First-principles data

When a slab cut parallel to the (100) plane of ZrO₂ (about 9 Å thick) is calculated with HSE06, the theoretical band gap is 4.3 eV.
We ran RPBE on Zr substituting for Nb (site 1 of 2) in HfNbAlC (P-6m2) (25% Zr) and found that its density of states within about 0.4 eV of the Fermi level is 0.343 states/eV per atom.
When anatase TiO₂ (#141) is calculated with PET-OMat-S+D3(BJ) (machine-learned potential), the volume is 11 Å³/atom. In experiments on it, the volume is 11.37 Å³/atom (298 K, diffraction).
When a freestanding sheet of Mo₃S₄Te₂ is calculated with HSE06 (remark: doubtful), the electron affinity is 3.0 eV.
When the (0001) facet of A-type Gd₂O₃ (5.8 Å film) is calculated with PBEsol, the electron affinity is 2.9 eV. In the lab, Gd2O3 (Ia-3) shows an electron affinity of 2.5 eV.
We ran r²SCAN on Ba substituting for Rb in Rb2ZnNiCl6 (P-3) (1 in 6) and found that its theoretical widest gap near the Fermi level is 2.150 eV and its theoretical gap between filled and empty levels is 0.016 eV.
When the (0001) surface of Ti3N2 (R-3c) (9.5 Å film) is calculated with BLYP (remark: doubtful: it includes the strain energy of another functional's geometry), the surface energy is 2.3 J/m2.
We ran PBE+D3(BJ) on ordered MoS₁.₇₅Se₀.₂₅ (#156) and found that its lattice constant a is 3.164 Å and its lattice constant c is 24.33 Å.
When a freestanding sheet of β-Bi₂Pd (1 layer) is calculated with PBE+D3(BJ), the density of states within about 0.2 eV of the Fermi level is 0.400 states/eV per atom.
When the (111) surface of Cu2O (Pn-3m) (7.5 Å film) is calculated with PBE, the electron affinity is 4.3 eV. Experiment gives Cu2O (cuprite, Pn-3m) an electron affinity of 3.3 eV (approximate).
When the (001) facet of B1 PbS (5.9 Å film) is calculated with LAK, the electron affinity is 2.4 eV. In the lab, PbS (Fm-3m) shows an electron affinity of 4.6 eV (300 K).
We ran r²SCAN on a neutral N vacancy defect (VN) (site 4 of 8) in In₄Ga₃AlN₈ (#156) (48-atom cell) and found that its mean outward shift of the defect site's first shell of neighbours is -0.053 Å and its largest shift of a host atom is 0.214 Å.
When a neutral S antisite on the Se site (SSe) (site 1 of 2) in Mo₂SSeTe₂ (#156) (36-atom cell, from the pure elements) is calculated with LDA (remark: doubtful: it includes the strain energy of another functional's geometry), the formation energy is -0.4 eV.
We ran PBEsol on MgAl₃ (#194) and found that its volume is 18 Å³/atom.
When a freestanding sheet of Sb₂SeTe₂ (#160) (2 layers) is calculated with PBE+D3(BJ) (remark: doubtful), the electron affinity is 4.1 eV.
When the (001) surface of NbW2Si6 (C2/m) (4.5 Å film) is calculated with PET-OMAD-S (machine-learned potential), the surface energy is 2.4 J/m2.